{"compound": "orthorhombic strontium orthostannate", "space_group": "Pbam", "method": "HSE06", "calculated band gap [eV]": 4.17, "expt.": "Sr2SnO4 (Cmce): optical gap 4.6 eV (roughly, at an unstated temperature, by optical absorption)"}
{"compound": "orthorhombic NaBiHf2O6", "space_group": "Imm2", "system": "+2% uniaxial deformation along [001], cell otherwise fixed", "method": "MACE-MPA-0 (machine-learned potential)", "lowest optical phonon at the zone centre (negative if imaginary) [cm⁻¹]": -26.72}
{"compound": "rhombohedral CaCd3Ru2Zn6", "space_group": "R3m", "method": "PBEsol", "energy of formation [eV/atom]": -0.11}
{"compound": "rhombohedral Ge5SSe2Te2", "space_group": "R3m", "method": "r2SCAN", "remark": "doubtful: the gap is so narrow that the bands may be inverted", "hole mass (harmonic mean over directions) [m_e]": 0.384}
{"compound": "MgNiO2", "space_group": "I41/amd", "method": "r2SCAN+SOC", "remark": "not the ground state", "net moment [μB/atom]": 0.50}
{"compound": "rhombohedral MgSnSe2", "space_group": "R-3m", "method": "r2SCAN", "energy of formation [eV/atom]": -0.87}
{"compound": "rhombohedral Au2Cd3", "space_group": "R-3m", "method": "r2SCAN", "volume [Å³/atom]": 19.4}
{"compound": "rhombohedral RaSrSTe", "space_group": "R3m", "method": "optPBE-vdW", "mean electron mass [m_e]": 0.43}
{"compound": "monoclinic strontium orthogermanate", "space_group": "P21/m", "method": "revPBE0", "calculated smallest direct gap [eV]": 6.104}
{"compound": "orthorhombic Al3P2As", "space_group": "Imm2", "method": "GFN1-xTB (tight binding)", "remark": "without LO-TO splitting", "top optical phonon [cm-1]": 402}
{"compound": "orthorhombic Ti4RhCu", "space_group": "Cmmm", "method": "PBEsol", "energy of formation [eV/atom]": -0.37}
{"compound": "hexagonal SrCo2Al3", "space_group": "P6/mmm", "method": "SevenNet-l3i5 (machine-learned potential)", "bulk modulus [GPa]": 84}
{"compound": "orthorhombic Ba2GaSi", "space_group": "Amm2", "method": "PBEsol", "Poisson's ratio (Hill average)": 0.254, "longitudinal speed of sound in a polycrystal [km/s]": 3.184, "transverse speed of sound in a polycrystal [km/s]": 1.828, "elastic Debye temperature [K]": 190.7}
{"compound": "trigonal Sr3OS2", "space_group": "P-3m1", "method": "HSE06", "highest zone-centre vibration of the computed cell [cm⁻¹]": 339.6}
{"compound": "Y2SeS2", "space_group": "C2/c", "method": "PET-OMat-S (machine-learned potential)", "bulk modulus [GPa]": 50}
{"compound": "scheelite-type barium molybdate", "space_group": "I41/a", "system": "+2.4% uniaxial deformation along [100], cell otherwise fixed", "method": "HSE06", "calculated band gap [eV]": 5.55, "expt.": "unstrained BaMoO4 (scheelite, I41/a): optical gap 4.3 eV (powder, solid-state synthesis at 900 C, crystallite size 154 nm, UV-Vis absorption)"}
{"compound": "Ta2SbAsO10", "space_group": "P-4", "method": "PBEsol", "shear modulus (Hill average) [GPa]": 52.02, "Young's modulus (Hill average) [GPa]": 124.5, "highest zone-centre vibration of the computed cell [cm⁻¹]": 915.3, "energy of mixing from TaAsO5 and TaSbO5 in the P4/n structure [meV/atom]": 18.12, "Poisson's ratio (Hill average)": 0.197, "longitudinal speed of sound in a polycrystal [km/s]": 4.559}
{"compound": "orthorhombic Sn3CdO4", "space_group": "Amm2", "method": "r2SCAN+rVV10", "lowest optical phonon at the zone centre (negative if imaginary) [cm⁻¹]": 74.43}
{"compound": "hexagonal YCuGe", "space_group": "P63mc", "method": "r2SCAN", "remark": "doubtful", "density of states within about 0.2 eV of the Fermi level [states/eV per atom]": 0.347, "shear modulus (Hill average) [GPa]": 60.69, "Young's modulus (Hill average) [GPa]": 150.4, "elastic constant C11 [GPa]": 211.8, "elastic constant C12 [GPa]": 58.52, "elastic constant C13 [GPa]": 61.63}
{"compound": "trigonal LaPbSbO6", "space_group": "P312", "system": "at 15 gigapascals", "method": "MACE-MPA-0+D3(BJ) (machine-learned potential)", "volume [Å³/atom]": 13.4}
{"compound": "Mn5Co", "space_group": "P-62m", "method": "LAK", "density of states within about 0.2 eV of the Fermi level [states/eV per atom]": 1.173}
{"compound": "rhombohedral Cd2YBiO6", "space_group": "R3", "method": "HSE06", "calculated band gap [eV]": 2.57}
{"compound": "monoclinic Pb2Sn2SeSTe2", "space_group": "P2/m", "method": "optB88-vdW", "volume [Å³/atom]": 30.6}
{"compound": "cubic manganese hexafluorotitanate", "space_group": "Fm-3m", "system": "uniaxial [111] strain of -1%", "method": "r2SCAN", "volume [Å³/atom]": 15.5}